DFT results

| formula | symmetry | system | method | remark | result | experiment |
|---|---|---|---|---|---|---|
| monoclinic CuAgGeS₂Te | Cm | -1.5% equibiaxial strain in (010) | r2SCANh | - | theoretical smallest direct gap 1.134 eV; energy relative to the unstrained cell 3.542 meV/atom; mean in-plane stress, positive in tension -1.698 GPa | - |
| cubic ScCdNi₄ | F-43m | - | HSE | - | volume 13.3 Å³ per atom | - |
| rhombohedral KScSeTe | R3m | - | GGA-PBEsol | without LO-TO splitting | top optical phonon 259 cm⁻¹ | - |
| trigonal Mg₂Ir₃Sb | P-3m1 | - | r2SCAN+SOC | doubtful: the average over energy may be far from the value at the Fermi level itself, and can even change the other way | density of states within about 0.2 eV of the Fermi level 0.430 states/eV per atom | - |
| monoclinic InGa₃AlAs₂Sb₃ | Cm | under an applied pressure of 4.5 GPa | WC | - | theoretical smallest direct gap 0.493 eV | - |
| hexagonal ScNiSi | P-62m | - | r²SCAN | - | volume 14.5 Å³ per atom | ScNiSi (Pnma): volume 14.81 Å³/atom (diffraction) |
| tetragonal AlSc₂Zr | P4/mmm | - | r²SCAN | - | resistivity times mean free path, ρλ (in the basal plane) 11.81 10⁻¹⁶ Ω m²; resistivity times mean free path, ρλ (along c) 23.06 10⁻¹⁶ Ω m² | - |
| orthorhombic Sr₂TaNO₃ | Cmcm | - | HSE | - | volume 14.7 Å³ per atom | - |